{"formula": "YSeI", "sg": "Pmmn", "xc": "r²SCAN+rVV10", "volume [Å³ per atom]": 35.1}
{"formula": "ZrPt₂Se₃Te₃", "sg": "#156", "xc": "HSE06+D3(BJ)", "volume [Å³ per atom]": 22.4}
{"formula": "AgAlTe₂", "sg": "#115", "xc": "SG4", "electron effective mass [electron masses]": 0.10}
{"formula": "ordered In₀.₂₅Al₀.₇₅P₀.₅As₀.₅", "sg": "#160", "xc": "r²SCAN-L", "computed smallest direct gap [eV]": 1.948}
{"formula": "Sc₃Ti₃Ru₂Al₄", "sg": "#139", "case": "shear strain of +2.25% between the [100] and [001] directions", "xc": "PET-MAD-S 1.6 (machine-learned potential)", "lowest optical phonon at the zone centre (negative if imaginary) [cm⁻¹]": 110.8}
{"formula": "BaAuGa₂Al", "sg": "#119", "xc": "PET-MAD-S 1.6 (machine-learned potential)", "volume [Å³ per atom]": 22.4}
{"formula": "RbCl", "sg": "#160", "xc": "DFT (PBEsol)", "remark": "without LO-TO splitting", "highest zone-center phonon [cm⁻¹]": 151, "measured": "RbCl (Fm-3m): highest zone-centre phonon = 118 cm⁻¹ (film, far-infrared transmission)"}
{"formula": "Al4CO4", "sg": "Cmc21", "case": "+1% uniaxial strain along [010]", "xc": "DD-RSH-CAM", "computed smallest direct gap [eV]": 6.829}
{"formula": "BiPTe₂IBr", "sg": "#6", "xc": "r²SCAN+D3(BJ)", "lattice constant a [Å]": 6.722, "lattice constant b [Å]": 4.081, "lattice constant c [Å]": 7.300, "density [g/cm³]": 5.825, "mean distance to the nearest neighbour [Å]": 2.763, "mean distance from I to its 3 nearest neighbours [Å]": 3.247}
{"formula": "Sr₂Pt₃Cu", "sg": "#166", "xc": "PET-OMat-S (machine-learned potential)", "volume [Å³ per atom]": 19.9}
{"formula": "Ba3Sc2ZrS5O4", "sg": "P1", "xc": "DFT (PBEsol)", "hole mass (harmonic mean over directions) [m_e]": 0.823, "shear modulus (Hill average) [GPa]": 35.72, "Young's modulus (Hill average) [GPa]": 89.22, "highest zone-centre vibration of the computed cell [cm⁻¹]": 671.2, "Poisson's ratio (Hill average)": 0.249, "longitudinal speed of sound in a polycrystal [km/s]": 4.864}
{"formula": "bixbyite Al2O3", "sg": "Ia-3", "xc": "OFR2", "computed smallest direct gap [eV]": 5.557, "measured": "Al2O3 (R-3c): band gap = 8.8 eV"}